DFT results

crystal	space group	system	observed	theory	remark	result
TiGeCSi	P3m1	neutral vacant Si site, relative to the pure elements, supercell of 36 atoms	-	PBEsol	-	defect formation energy 2.2 eV
In3GaP2As2	Fmm2	-	-	PBE+D4	-	ΔE_mix vs. P-4m2 In2PAs and P-4m2 Ga2PAs 10.52 meV atom⁻¹
Sc5GaN6	Pm	neutral Ga self-interstitial, cell size N_atoms = 24	-	LDA	-	computed largest energy gap near the Fermi level 0.283 eV; computed HOMO-LUMO energy gap ΔEHL 0.000 eV
L12 Ni3Co	Pm-3m	neutral H interstitial, 32-site supercell, μ_Ni at the Ni-rich limit	-	MACE-MPA-0 (machine-learned potential)	-	defect formation energy 0.1 eV
15R-SiC	-	neutral Si-on-C antisite defect (site 2 of 5), cell size N_atoms = 40	-	PBEsol	-	mean radial shift ⟨Δr⟩ of the defect's first neighbours (negative if inward) 0.231 Å; maximum host-atom displacement 0.308 Å
(100)-oriented RhLaGe3 surface	I4mm	4.4 Å thick film	bulk RhLaGe3 (I4mm): band gap 0 eV (a metal, no gap)	r2SCAN	-	computed energy band gap 0.0 eV
4H-GeC	P63mc	Bi substituting for Ge (site 2 of 2), under -2% of biaxial strain in the (0001) plane, 1 in 16	-	LDA	-	computed largest energy gap near the Fermi level 1.185 eV; computed HOMO-LUMO energy gap ΔEHL 0.000 eV
(11-20)-oriented AlGa4Sb5 surface	R3m	6.5 Å thick film	-	PBEsol	-	surface energy σ 0.6 J/m2
(010)-oriented NiCoB2 surface	Amm2	4.3 Å thick film	-	PBE	doubtful: it includes the strain energy of another functional's geometry	surface energy σ 2.9 J/m2
NiPdGe	Pmn2_1	neutral Ge-on-Pd antisite defect (site 1 of 2), relative to the pure elements, supercell of 24 atoms	-	LDA	doubtful: it includes the strain energy of another functional's geometry	defect formation energy 1.7 eV
ZrHf2Se3Te3	P3m1	neutral vacant Hf site (site 2 of 2), cell size N_atoms = 36	-	LDA	-	density of states N(E) averaged over approximately EF ± 0.4 eV 0.311 states/eV per atom
Ag2S	Cmcm	-	Ag2S (α, P21/c): band gap 0.9 eV (bulk, approximate value)	r2SCAN	doubtful: it relaxed to a cell whose proportions differ from the given one's by over 8%	computed direct gap Eg,dir 1.625 eV
C15 Zn2Hf	Fd-3m	Zr on the Hf site, sublattice concentration 1/8	-	r2SCAN	-	a-axis length 7.290 Å; mean dopant–neighbour distance over the 16 closest atoms 3.061 Å; change in average atomic volume 0.315 %
Cd2I3Cl	R-3m	sheet, number of layers: 2	-	MS2	-	computed direct gap Eg,dir 2.441 eV
ZrTi2CN2	I4mm	-	-	PET-OMat-S (machine-learned potential)	-	bulk modulus K 245 GPa
HfSSe	Cm	sheet, number of layers: 2	-	PBE+D3(BJ)	-	cleaving energy 0.4 J/m2
(010)-oriented NiCoB surface	Ima2	9.8 Å thick film	-	PBEsol	-	mean NN distance 2.016 Å; vertical distance between the film's topmost and bottommost nuclei 8.858 Å; shortest nearest-neighbor distance 1.907 Å
(100)-oriented tetragonal ZrO2 surface	-	5.3 Å thick film	ZrO2 (tetragonal, P42/nmc): mean surface energy 0.9 J/m² (nanostructure, surface enthalpy, nanocrystalline samples, area from XRD crystallite size, oxide melt solution calorimetry)	PET-OMat-S+D3(BJ) (machine-learned potential)	-	surface energy σ 2.0 J/m2
(100)-oriented InNi2Sb surface	Pmn2_1	3.8 Å thick film	-	PBE	-	work function 4.2 eV
Si2CGe	R3m	P on the C site, sublattice concentration 1/7	-	PBEsol	-	density of states N(E) averaged over approximately EF ± 0.4 eV 0.205 states/eV per atom
(100)-oriented IrTiO4 surface	Cmmm	9.5 Å thick film	-	PBE	-	work function 5.8 eV
NbTaLa2O8	C2	-	-	LDA	-	computed energy band gap 3.7 eV
(10-10)-oriented GaCr2C MAX phase surface	-	9.8 Å thick film	-	r2SCAN	-	magnetization M 0.8 μB per atom
MgZnPI	P3m1	(11-20) surface, 6.4 Å film	-	PBE	-	computed energy band gap 1.7 eV
2H-SnS2	-	sheet, number of layers: 3	SnS2 (P-3m1): ionisation energy 6.44 eV (single crystal, 300 K, slight surface contamination, possible band bending, XPS)	PBE+D3	-	ionization potential 6.9 eV
(10-10)-oriented Ti2HfN3 surface	P-3m1	10.6 Å thick film	-	LDA	doubtful: it includes the strain energy of another functional's geometry	surface energy σ 3.3 J/m2
SnPb3O4	I4mm	-	-	LDA	doubtful: it includes the strain energy of another functional's geometry	formation energy per atom -1.4 eV per atom
W2MoZrTe8	Pm	-	-	rVV10	-	computed energy band gap 0.0 eV
VZrHfSe6	P3m1	-	-	LDA	doubtful: it includes the strain energy of another functional's geometry	formation energy per atom -0.8 eV per atom
(11-20)-oriented AlGaN2 surface	P3m1	4.8 Å thick film	-	PBE	-	surface energy σ 2.0 J/m2
bridgmanite (MgSiO3)	-	(100) surface plane, 4.9 Å thick film	-	PBE	-	ionization potential 6.0 eV
ScSbSeTe2	R3m	sheet, 2 layers	-	LDA	-	cleaving energy 0.3 J/m2